DFT results

Experimentally, GeO2 (P42/mnm) has a shear modulus of 150.8 GPa (rutile structure, 298 K, isotropic average), a Young's modulus of 378 GPa (tetragonal, isotropic average), a Poisson's ratio of 0.26 (tetragonal, isotropic average), a C11 of 337.2 GPa (single crystal, ultrasonics), a C12 of 188.2 GPa (rutile structure, 298 K) and a C13 of 187.4 GPa (single crystal, ultrasonics). At the r2SCAN+D4 level, rutile GeO2 shows an isotropic shear modulus of 151 GPa, an isotropic Young's modulus of 378 GPa, an isotropic Poisson's ratio of 0.256, an elastic constant C11 of 335 GPa, an elastic constant C12 of 194 GPa and an elastic constant C13 of 182 GPa.
In the lab, LiNbO3 (R3c) shows a shear modulus of 68 GPa, a Young's modulus of 170 GPa, a Poisson's ratio of 0.25, a C11 of 192 GPa (trigonal ferroelectric, point group 3m, single crystal, 298 K, impedance spectroscopy resonance), a C12 of 53 GPa (single crystal, constant field) and a C13 of 75 GPa (single crystal, constant field). According to LDA, ferroelectric LiNbO3 (R3c) has an isotropic shear modulus of 75.1 GPa, an isotropic Young's modulus of 188 GPa, an isotropic Poisson's ratio of 0.254, an elastic constant C11 of 219 GPa, an elastic constant C12 of 68.1 GPa and an elastic constant C13 of 80.3 GPa.
Measurements on Ni31Si12 (P321) find a Young's modulus of 177 GPa (average in polycrystalline thin film). At the r²SCAN level, γ-Ni31Si12 shows an isotropic shear modulus of 75.7 GPa, an isotropic Young's modulus of 204 GPa, an isotropic Poisson's ratio of 0.348, an elastic constant C11 of 340 GPa, an elastic constant C12 of 182 GPa and an elastic constant C13 of 158 GPa.
Experimentally, TiAl (γ, P4/mmm) has a shear modulus of 75.7 GPa (298 K), a Young's modulus of 175 GPa and a Poisson's ratio of 0.238. According to GGA-PBE, γ-TiAl has an isotropic shear modulus of 69.6 GPa, an isotropic Young's modulus of 174 GPa, an isotropic Poisson's ratio of 0.247, an elastic constant C11 of 201 GPa, an elastic constant C12 of 59.0 GPa and an elastic constant C13 of 85.0 GPa.